Q: What does DFT-r2SCAN give for zinc-blende BeSe in F-43m?
A: The atomic volume is 17.2 Å^3/atom.

Task: estimate the SevenNet-0+D3(BJ) (machine-learned potential) result for PbCaHf2O6 in Pmm2 (at 6 GPa).
Answer: atomic volume 13.5 Å^3/atom

Q: What does PET-OMat-S (machine-learned potential) give for Li₂NiAlO₄ in C2/m (+3% (001) biaxial strain)?
A: The atomic volume is 8.8 Å^3/atom.

Task: estimate the PET-MAD-S 1.6 (machine-learned potential) result for ordered Hf₀.₂₅Ti₀.₇₅Si in Pmn2₁ (-0.5% (001) biaxial strain).
Answer: atomic volume 15.2 Å^3/atom

Q: What does PET-OMAD-S (machine-learned potential) give for ZrS₂ in Pca2₁ (uniaxially strained by +1.5% along [100])?
A: The atomic volume is 19.5 Å^3/atom.

Q: What does PET-OMAD-S+D3(BJ) (machine-learned potential) give for KBiHf₂O₆ in Pmm2 (external pressure of 10 GPa)?
A: The atomic volume is 12.9 Å^3/atom.

Q: What does MACE-MPA-0 (machine-learned potential) give for double perovskite Ba₂YNbO₆ (uniaxially strained by -4.5% along [111])?
A: The atomic volume is 15.4 Å^3/atom.
When unstrained Ba2YNbO6 (Fm-3m) is measured, the volume is 14.99 Å³/atom (diffraction).

Q: What does DFT-PBEsol give for Hg4S3Te in P3m1?
A: The atomic volume is 27.7 Å^3/atom.